Computed values

We ran r2SCAN+rVV10 on triclinic manganese disulfide (MnS2) in No. 2 and found that its theoretical band gap is 0.24 eV. Experiment gives MnS2 (Pa-3) a band gap of 2.0 eV (approximate value quoted from Zhou et al.).
When Sr2ZrTiO6 in P4/m is calculated with PBEsol, the cell volume per atom is 12.8 Å³/atom.